Computed values

At the GGA-PBE level, Mg<sub>2</sub>CdIn<sub>2</sub>SiO<sub>8</sub> [Cm] (ε<sub>biax</sub> = +0.8% in the (001) plane) shows a mean electron mass of 0.26 electron masses.

According to MACE-MPA-0 (machine-learned potential), Hf<sub>2</sub>Si<sub>3</sub>C<sub>3</sub>Sn<sub>2</sub> [R3m] has an energy of formation of 0.23 eV per atom.

At the GGA-PBEsol level, Ga<sub>3</sub>AsSb<sub>2</sub> [P3m1] (uniaxial [1-100] strain of +2.4%) shows a mean transverse strain of -0.578 %.

According to GGA-PBEsol, Ba<sub>3</sub>Sc<sub>2</sub>O<sub>6</sub> [I4/mmm] has an elastic constant C13 of 63.15 GPa, an elastic constant C33 of 164.9 GPa, an elastic constant C44 of 42.68 GPa, a Poisson's ratio (Hill average) of 0.299, a longitudinal speed of sound in a polycrystal of 5.499 km/s and a transverse speed of sound in a polycrystal of 2.946 km/s.

According to r²SCAN, PbCoTaO<sub>5</sub> [C2/c] has a largest spin moment on one atom of 2.950 μB.

At the Stillinger-Weber (force field) level, Cd3HgSe4 [P3m1] (remark: without LO-TO splitting) shows a top optical phonon of 257 cm⁻¹.

At the Vashishta (force field) level, 8H-SiC [P6<sub>3</sub>mc] (uniaxial [1-100] strain of +0.5%) shows a volume of 10.3 Å³ per atom. Experimentally, unstrained SiC (8-layer polytype, P63mc) has a volume of 10.34 Å³/atom (diffraction).

At the PET-OMat-S (machine-learned potential) level, TaWS<sub>2</sub>Se<sub>2</sub> [P-6m2] (remark: doubtful: it includes the strain energy of another functional's geometry) shows an energy of formation of -0.74 eV per atom.

According to PET-MAD-S 1.6 (machine-learned potential), Cd<sub>3</sub>S<sub>2</sub>Se [C2/m] has a volume of 21.1 Å³ per atom.

According to PET-OMat-S (machine-learned potential), ZrTiO4 [I-4m2] (+4.5% biaxial strain in the (001) plane, other dimensions held) has an energy relative to the unstrained cell of 62.23 meV/atom and a mean in-plane stress, positive in tension of 14.96 GPa.

According to GGA-PBE, TlInAsBr [Fmmm] (+3% equibiaxial strain in (001), other strain components zero) (remark: doubtful) has a density of states within about 0.2 eV of the Fermi level of 0.138 states/eV per atom.

According to GGA-PBE, TaSbO5 [Pm] (+1.2% uniaxial strain along [010]) has a volume of 14.3 Å³ per atom.

At the r2SCAN+rVV10 level, Ga<sub>8</sub>P<sub>5</sub>As<sub>3</sub> [Pm] (remark: doubtful: it includes the strain energy of another functional's geometry) shows an energy of formation of -0.46 eV per atom.

At the r²SCAN level, a two-dimensional crystal of Sc<sub>2</sub>Pb<sub>2</sub>S<sub>5</sub> shows an electron affinity of 5.59 eV.

According to GGA-PBE, Sc<sub>2</sub>Ge<sub>2</sub>S<sub>5</sub> [P-3m1] has a hole mass (harmonic mean over directions) of 0.530 m_e.

According to GGA-PBE, tetragonal WO<sub>3</sub> [P4/nmm] has a lowest optical phonon at the zone centre (negative if imaginary) of -161.9 cm⁻¹.